Calculated properties

Within PET-OMat-S (machine-learned potential), tetragonal Ti3Zn2Al [P4/mmm] (remark: without LO-TO splitting) is found to have a maximum zone-center phonon frequency (no LO-TO splitting) of 295 1/cm.
K3HCl2 [P-3m1] (on the lattice of Rb3HCl2) was studied in DFT-PBEsol (remark: without LO-TO splitting), where its maximum zone-center phonon frequency (no LO-TO splitting) equals 519 1/cm.
hexagonal SiC [P-6m2] (pressure: 1 GPa) was studied in r2SCAN+rVV10, where its average volume per atom equals 13.6 Å3/atom. When SiC (24-layer polytype, R3m) at ambient pressure is measured, the volume is 10.37 Å³/atom (diffraction).
Cd2Hg2Se2STe [Pm] was studied in Stillinger-Weber (force field), where its bulk modulus K equals 52 GPa.